Simulation summary

orthorhombic potassium niobate (start: r²SCAN) was studied in G₀W₀@r²SCAN, where its G0W0-corrected r2SCAN minimum direct band gap equals 4.60 eV and its difference between the direct and fundamental band gaps (G0W0 from r2SCAN) equals 0.91 eV.
boron phosphide (P6_3mc, hexagonal) (start: r²SCAN) was studied in G₀W₀@r²SCAN, where its G0W0-corrected r2SCAN minimum direct band gap equals 4.14 eV and its difference between the direct and fundamental band gaps (G0W0 from r2SCAN) equals 1.90 eV. In experiments on BP (F-43m), the smallest direct gap is 4.25 eV (film, photo- and electroreflectance).
KAcS2 (R-3m) (start: r²SCAN) was studied in G₀W₀@r²SCAN, where its G0W0-corrected r2SCAN minimum direct band gap equals 4.74 eV and its difference between the direct and fundamental band gaps (G0W0 from r2SCAN) equals 0.21 eV.
barium calcium hydride (BaCaH4) (P4/nmm, tetragonal) (start: r²SCAN) was studied in G₀W₀@r²SCAN, where its G0W0-corrected r2SCAN minimum direct band gap equals 4.04 eV and its difference between the direct and fundamental band gaps (G0W0 from r2SCAN) equals 0.40 eV.
Within G₀W₀@r²SCAN, TiSmO2N (Pc, monoclinic) (remark: 4f levels left out) is found to have a G0W0-corrected r2SCAN minimum direct band gap of 3.33 eV and a difference between the direct and fundamental band gaps (G0W0 from r2SCAN) of 0.14 eV.
OsC3O3F2 (P3_1, trigonal) (start: r²SCAN) was studied in G₀W₀@r²SCAN, where its G0W0-corrected r2SCAN minimum direct band gap equals 7.13 eV and its difference between the direct and fundamental band gaps (G0W0 from r2SCAN) equals 0.00 eV.
SnBa3Si3Se (Cc, monoclinic) (start: r²SCAN) was studied in G₀W₀@r²SCAN, where its G0W0-corrected r2SCAN minimum direct band gap equals 1.30 eV and its difference between the direct and fundamental band gaps (G0W0 from r2SCAN) equals 0.00 eV.
La3SbS6 (P6_3, hexagonal) (start: r²SCAN) was studied in G₀W₀@r²SCAN, where its G0W0-corrected r2SCAN minimum direct band gap equals 3.04 eV and its difference between the direct and fundamental band gaps (G0W0 from r2SCAN) equals 0.13 eV.
Within G₀W₀@r²SCAN, CsLiMg2O3 (Ama2) is found to have a G0W0-corrected r2SCAN minimum direct band gap of 5.91 eV and a difference between the direct and fundamental band gaps (G0W0 from r2SCAN) of 0.00 eV.
Within G₀W₀@r²SCAN, WVNaRb4O4F8 (Pmm2, orthorhombic) (start: r²SCAN) is found to have a G0W0-corrected r2SCAN minimum direct band gap of 6.69 eV and a difference between the direct and fundamental band gaps (G0W0 from r2SCAN) of 0.06 eV.
Within G₀W₀@r²SCAN, Pa2N3F (P4_2/mcm, tetragonal) (start: r²SCAN) is found to have a G0W0-corrected r2SCAN minimum direct band gap of 2.91 eV and a difference between the direct and fundamental band gaps (G0W0 from r2SCAN) of 0.11 eV.
Within G₀W₀@r²SCAN, Sc2Ge3Br12 (P-31m) (start: r²SCAN) is found to have a G0W0-corrected r2SCAN minimum direct band gap of 4.18 eV and a difference between the direct and fundamental band gaps (G0W0 from r2SCAN) of 0.33 eV.
Within G₀W₀@r²SCAN, orthorhombic InS (Pnnm) (start: r²SCAN) is found to have a G0W0-corrected r2SCAN minimum direct band gap of 2.52 eV and a difference between the direct and fundamental band gaps (G0W0 from r2SCAN) of 0.57 eV. As measured, it has a smallest direct gap of 2.58 eV (orthorhombic, single crystal, 10 K, optical absorption).
cubic Sc2O3 (Ia-3) (start: r²SCAN) was studied in G₀W₀@r²SCAN, where its G0W0-corrected r2SCAN minimum direct band gap equals 6.54 eV and its difference between the direct and fundamental band gaps (G0W0 from r2SCAN) equals 0.00 eV. Experiment gives Sc2O3 (Ia-3) a band gap of 6.3 eV.
NiAs-type magnesium telluride (P6_3/mmc, hexagonal) (start: r²SCAN) was studied in G₀W₀@r²SCAN, where its G0W0-corrected r2SCAN minimum direct band gap equals 3.39 eV and its difference between the direct and fundamental band gaps (G0W0 from r2SCAN) equals 1.31 eV. In the lab, MgTe (zincblende, F-43m) shows a band gap of 3.4 eV (direct, low temperature).
holmium niobate (C2/c, monoclinic) was studied in G₀W₀@r²SCAN (remark: 4f levels left out), where its G0W0-corrected r2SCAN minimum direct band gap equals 5.90 eV and its difference between the direct and fundamental band gaps (G0W0 from r2SCAN) equals 0.13 eV. In experiments on it, the optical gap is 4.93 eV (from a fit with excitons, not a Tauc plot, at room temperature, by diffuse reflectance, on a powder).
RbTaO3 (R3m) (start: r²SCAN) was studied in G₀W₀@r²SCAN, where its G0W0-corrected r2SCAN minimum direct band gap equals 4.92 eV and its difference between the direct and fundamental band gaps (G0W0 from r2SCAN) equals 0.68 eV.
ScB3C3 (P-62m, hexagonal) (start: r²SCAN) was studied in G₀W₀@r²SCAN, where its G0W0-corrected r2SCAN minimum direct band gap equals 1.43 eV and its difference between the direct and fundamental band gaps (G0W0 from r2SCAN) equals 0.40 eV.
Within G₀W₀@r²SCAN, AgScS2 (P3m1) (start: r²SCAN) is found to have a G0W0-corrected r2SCAN minimum direct band gap of 3.34 eV and a difference between the direct and fundamental band gaps (G0W0 from r2SCAN) of 0.40 eV.
Pb2Na2TeSe2 (R-3m, rhombohedral) (start: r²SCAN) was studied in G₀W₀@r²SCAN, where its G0W0-corrected r2SCAN minimum direct band gap equals 2.12 eV and its difference between the direct and fundamental band gaps (G0W0 from r2SCAN) equals 0.00 eV.
magnesium cadmium sulfide (MgCd3S4) (Pmn2_1, orthorhombic) (start: r²SCAN) was studied in G₀W₀@r²SCAN, where its G0W0-corrected r2SCAN minimum direct band gap equals 3.20 eV and its difference between the direct and fundamental band gaps (G0W0 from r2SCAN) equals 0.00 eV.
Within G₀W₀@r²SCAN, WHoO4Br (P-1, triclinic) (remark: 4f levels left out) is found to have a G0W0-corrected r2SCAN minimum direct band gap of 5.38 eV and a difference between the direct and fundamental band gaps (G0W0 from r2SCAN) of 0.29 eV.
Within G₀W₀@r²SCAN, WPN (P6_3mc, hexagonal) (start: r²SCAN) is found to have a G0W0-corrected r2SCAN minimum direct band gap of 1.71 eV and a difference between the direct and fundamental band gaps (G0W0 from r2SCAN) of 0.25 eV.
Within G₀W₀@r²SCAN, barium bismuth indium sulfide (Ba2BiInS5) (Cmc2_1, orthorhombic) (start: r²SCAN) is found to have a G0W0-corrected r2SCAN minimum direct band gap of 3.04 eV and a difference between the direct and fundamental band gaps (G0W0 from r2SCAN) of 0.45 eV.
WLuO4Cl (P-1, triclinic) was studied in G₀W₀@r²SCAN, where its G0W0-corrected r2SCAN minimum direct band gap equals 6.45 eV and its difference between the direct and fundamental band gaps (G0W0 from r2SCAN) equals 0.16 eV.
Within G₀W₀@r²SCAN, rubidium yttrium sulfide (RbYS2) (R-3m, rhombohedral) (start: r²SCAN) is found to have a G0W0-corrected r2SCAN minimum direct band gap of 4.81 eV and a difference between the direct and fundamental band gaps (G0W0 from r2SCAN) of 0.70 eV.
potassium cadmium arsenide (K4CdAs2) (R-3m, rhombohedral) (start: r²SCAN) was studied in G₀W₀@r²SCAN, where its G0W0-corrected r2SCAN minimum direct band gap equals 1.84 eV and its difference between the direct and fundamental band gaps (G0W0 from r2SCAN) equals 0.09 eV.
indium aluminum oxide (InAlO3) (Pnma, orthorhombic) (start: r²SCAN) was studied in G₀W₀@r²SCAN, where its G0W0-corrected r2SCAN minimum direct band gap equals 5.28 eV and its difference between the direct and fundamental band gaps (G0W0 from r2SCAN) equals 0.00 eV.
barium palladium tin selenide (BaPdSnSe4) (I4/mcm, tetragonal) (start: r²SCAN) was studied in G₀W₀@r²SCAN, where its G0W0-corrected r2SCAN minimum direct band gap equals 2.08 eV and its difference between the direct and fundamental band gaps (G0W0 from r2SCAN) equals 0.02 eV.
Within G₀W₀@r²SCAN, HfLa2Te4Se (Pnma, orthorhombic) (start: r²SCAN) is found to have a G0W0-corrected r2SCAN minimum direct band gap of 1.33 eV and a difference between the direct and fundamental band gaps (G0W0 from r2SCAN) of 0.00 eV.
Within G₀W₀@r²SCAN, beryllium silicon nitride (Pna2_1, orthorhombic) (start: r²SCAN) is found to have a G0W0-corrected r2SCAN minimum direct band gap of 6.40 eV and a difference between the direct and fundamental band gaps (G0W0 from r2SCAN) of 0.00 eV.
Zn3Be9As4Te6 (C222, orthorhombic) (start: r²SCAN) was studied in G₀W₀@r²SCAN, where its G0W0-corrected r2SCAN minimum direct band gap equals 1.71 eV and its difference between the direct and fundamental band gaps (G0W0 from r2SCAN) equals 0.00 eV.